non-SCC DFTB (tight binding) run on hexagonal silica (SiO2) (P6222), -2.25% axial strain in the [0001] direction finished: V/N = 13.0 Å^3/atom; vs measured: unstrained SiO2 (P6222): volume 13.23 Å³/atom (diffraction)
DFT (PBE) run on cubic Co1 Mn1 Rh1 Sn1 (F-43m), at 15 GPa finished: ⟨vF⟩ = 6.588 10⁵ m/s, maximum local spin moment = 3.284 μB
DFT (r2SCAN) run on orthorhombic Co1 Fe1 Ni1 Pd1 (Pmmm) finished: net magnetic moment μ = 1.45 Bohr magnetons per atom; vs measured: Co1 Fe1 Ni1 Pd1 (alloy, Fm-3m): saturation moment per atom 1.453 μB (50 K, isothermal magnetization)
CHGNet 0.3.0 (machine-learned potential) run on WMoO6 (P4cc), -1.5% biaxial strain in the (100) plane (remark: without LO-TO splitting) finished: highest-frequency Γ mode without LO–TO splitting = 1031 cm⁻¹
PET-OMat-S (machine-learned potential) run on rhombohedral Co1 Ni6 Pt1 (R-3m) finished: V/N = 11.6 Å^3/atom
rev-vdW-DF2 run on trigonal Hf1 Mo1 Se1 Te3 (P3m1), biaxial ε∥ = +1%, (0001) plane finished: V/N = 26.5 Å^3/atom
PBE+U run on rhombohedral Al2 Co1 Cr1 O6 (R3) finished: lattice parameter a = 4.882 Å, c-axis lattice parameter = 13.27 Å
DFT (PBE) run on hexagonal Al5 Nb1 (P6322), -0.8% axial strain in the [0001] direction finished: average strain perpendicular to the loading direction = 0.304 %
DFT (PBEsol) run on Ti2Te3 (P-31c), +1.6% uniaxial strain along [0001], other dimensions held finished: DOS within ~0.4 eV of EF = 0.742 states/eV per atom, strain energy = 1.275 meV atom⁻¹, σ (uniaxial, tension positive) = 1.515 GPa
DFT (PBEsol) run on tetragonal Li2 Nb1 O6 Ta1 (P4/m) finished: hole effective mass mh* harmonically averaged over directions = 1.771 m_e
DFT (PBEsol) run on Mo1 Re1 S4, freestanding sheet finished: WF = 4.47 eV
SevenNet-0 (machine-learned potential) run on W2MoHfS8 (P3m1) (remark: doubtful: it includes the strain energy of another functional's geometry) finished: enthalpy of formation = -0.96 eV atom⁻¹
DFT (PBEsol) run on SnSiO4 (Cmmm) finished: lattice parameter a = 6.278 Å, cell parameter along the b axis = 6.436 Å, c-axis lattice parameter = 2.956 Å, theoretical density = 5.861 g/cm^3, mean NN distance = 1.844 Å, minimum first-shell coordination distance d_min of O = 1.770 Å
DFT (PBEsol) run on cubic Co1 Ru1 (Pm-3m) finished: DOS within ~0.2 eV of EF = 1.741 states/eV per atom, ⟨vF⟩ = 3.118 10⁵ m/s, electron spin polarization in an energy window around EF = -50.56 %, maximum local spin moment = 1.419 μB, total-energy difference E − E_P3m1 = 242.5 meV atom⁻¹
hybrid DFT (HSE06) run on tetragonal S1 Se1 Te2 Zn4 (P-42m) finished: calculated lowest direct band-gap energy E_dir = 1.952 eV
PET-OMat-S (machine-learned potential) run on rocksalt hafnium nitride (Fm-3m), at 4.5 GPa finished: V/N = 11.4 Å^3/atom; vs measured: HfN (Fm-3m) at ambient pressure: volume 11.53 Å³/atom (diffraction)
PBE+D3(BJ) run on monoclinic Pt1 S6 Se2 Sn3 (Cm), at 1 GPa finished: V/N = 21.4 Å^3/atom
PET-OMAD-S (machine-learned potential) run on tetragonal C2 Ta1 W1 (P4/mmm), biaxial ε∥ = -0.75%, (001) plane finished: wavenumber of the lowest-lying optical phonon at the Brillouin zone centre (negative if imaginary) = -114.7 cm⁻¹
DFT (PBE) run on trigonal Cd4 S3 Se1 (P3m1) finished: conduction-band effective mass = 0.10 m_e
RPBE+D3 run on orthorhombic In2 S1 Se1 (Pmn21), at 6 GPa finished: V/N = 22.7 Å^3/atom
DFT (PBE) run on hexagonal Fe6 Ga1 Sn1 (P-6m2), at 7.5 GPa finished: DOS within ~0.2 eV of EF = 0.555 states/eV per atom, electron spin polarization in an energy window around EF = -27.37 %, maximum local spin moment = 2.192 μB
WC run on cubic purple plague (AuAl2) (Fm-3m), fixed AuGa2 cell finished: DOS within ~0.2 eV of EF = 0.319 states/eV per atom, ⟨vF⟩ = 10.87 10⁵ m/s
DFT (PBE) run on rhombohedral Co2 Te3 (R-3) finished: net magnetic moment μ = 0.13 Bohr magnetons per atom
DFT (PBEsol) run on cubic In4 Mg1 O8 Zn1 (F-43m) finished: theoretical density = 6.331 g/cm^3, mean NN distance = 2.067 Å, lattice parameter a = 8.922 Å, mean distance d_avg of the 6 nearest atoms from the In site = 2.178 Å
DFT (r2SCAN) run on cubic Cd1 Mg3 O4 (Pm-3m), fixed Mg3NiO4 cell finished: mean NN distance = 2.091 Å, mean distance d_avg of the 6 nearest atoms from the Cd site = 2.091 Å
DFT (r2SCAN) run on B2 TaRu (Pm-3m) finished: V/N = 15.8 Å^3/atom; vs measured: volume 16.19 Å³/atom (diffraction)
DFT (PBE) run on rhombohedral Mg3 O7 Zn4 (R3m), +2% biaxial strain parallel to (11-20), zero out-of-plane strain finished: calculated lowest direct band-gap energy E_dir = 1.023 eV
vdW-DF-cx run on rhombohedral Sb2 Se1 Te2 (R3m), +1% axial strain in the [11-20] direction finished: V/N = 31.0 Å^3/atom; vs measured: unstrained Sb2 Se1 Te2 (R-3m): volume 30.32 Å³/atom (302 K, diffraction)
DFT (LDA) run on beta-germanium nitride, relaxed from P63 finished: V/N = 12.3 Å^3/atom
BLYP run on tetragonal Cd1 Hg1 S2 (P-4m2) finished: V/N = 28.3 Å^3/atom
DFT (PBE) run on trigonal Pt1 S1 Se3 V1 (P3m1) (remark: doubtful: it includes the strain energy of another functional's geometry) finished: enthalpy of formation = -0.49 eV atom⁻¹
DFT (PBEsol) run on monoclinic Al3 Ga1 P4 (Cm) finished: V/N = 20.4 Å^3/atom